{"compound": "Sn2ZrPbO6", "space_group": "P4mm", "system": "at 2.5 GPa", "method": "HSE06", "volume [Å^3/atom]": 14}
{"compound": "Ag1 Au1", "space_group": "Pm-3m, cubic", "method": "SCAN", "volume [Å^3/atom]": 17}
{"compound": "Cu1 In1 Sb1 Se4", "space_group": "Imma, orthorhombic", "method": "PBEsol", "volume [Å^3/atom]": 24}
{"compound": "ZrAl3-type Pd3In", "space_group": "I4/mmm, tetragonal", "method": "PBEsol", "volume [Å^3/atom]": 16}
{"compound": "Cr3 Cu2 S8 Sb1", "space_group": "R-3m, rhombohedral", "method": "r²SCAN+rVV10", "volume [Å^3/atom]": 18}
{"compound": "Al1 Cu3 Ni3 Rh1", "space_group": "R3m, rhombohedral", "method": "PBEsol", "volume [Å^3/atom]": 12}
{"compound": "Ir1 Mn1 Sn1 Ti1", "space_group": "F-43m, cubic", "method": "MACE-MPA-0 (machine-learned potential)", "volume [Å^3/atom]": 16}
{"compound": "Co1 Hf5 Mn4", "space_group": "P4/mmm, tetragonal", "method": "HSE12s", "remark": "doubtful: it relaxed to a cell whose proportions differ from the given one's by over 8%", "volume [Å^3/atom]": 18}
{"compound": "CaV2O6", "space_group": "C2/m", "system": "-1% uniaxial strain along [010]", "method": "r2SCAN", "volume [Å^3/atom]": 14}
{"compound": "Cs1 Se3", "space_group": "P-1, triclinic", "method": "PET-OMat-S+D3(BJ) (machine-learned potential)", "volume [Å^3/atom]": 34}
{"compound": "Ba10 N4 S3 Se1", "space_group": "P1, triclinic", "method": "PET-OMAD-S (machine-learned potential)", "volume [Å^3/atom]": 30}
{"compound": "Al2 Ge1 Ni2 Ta1", "space_group": "I4/mmm, tetragonal", "method": "HSE06", "volume [Å^3/atom]": 13}
{"compound": "Co1 Pd1 Pt2", "space_group": "P4/mmm, tetragonal", "method": "WC", "volume [Å^3/atom]": 14}
{"compound": "Al1 Au6 La2", "space_group": "P-3m1, trigonal", "method": "LDA", "volume [Å^3/atom]": 21}
{"compound": "In4Al2N3P3", "space_group": "P3m1", "method": "r2SCAN", "volume [Å^3/atom]": 19}
{"compound": "Al2 Cu3 Pt3", "space_group": "Pmmm, orthorhombic", "method": "r2SCAN", "volume [Å^3/atom]": 13}
{"compound": "Ge1 Pb3 S3 Se1", "space_group": "R3m, rhombohedral", "method": "PET-OMAD-S (machine-learned potential)", "volume [Å^3/atom]": 25}
{"compound": "Al1 Ca2 Ir2", "space_group": "Immm, orthorhombic", "method": "r2SCAN", "volume [Å^3/atom]": 20}
{"compound": "Ca1 Mg1 O6 Ta1 Y1", "space_group": "F-43m, cubic", "method": "HSE06", "volume [Å^3/atom]": 12}
{"compound": "Al2 Ga2 Lu1", "space_group": "I4/mmm, tetragonal", "method": "r²SCAN-L", "volume [Å^3/atom]": 18}
{"compound": "KTe", "space_group": "Pbam", "method": "MACE-MPA-0+D3(BJ) (machine-learned potential)", "volume [Å^3/atom]": 35, "measured": "KTe (P63/mmc): volume 42.70 Å³/atom (diffraction)"}
{"compound": "antiperovskite Li3SeH", "method": "PBEsol", "volume [Å^3/atom]": 12}
{"compound": "Co4 Nb1 Ta1", "space_group": "P-3m1, trigonal", "system": "P-3m1 chemical order, 38% hetero-pairs", "method": "MACE-MPA-0 (machine-learned potential)", "volume [Å^3/atom]": 13}
{"compound": "C2 N2 V3 W1", "space_group": "P-6m2, hexagonal", "method": "PET-OMat-S (machine-learned potential)", "volume [Å^3/atom]": 9}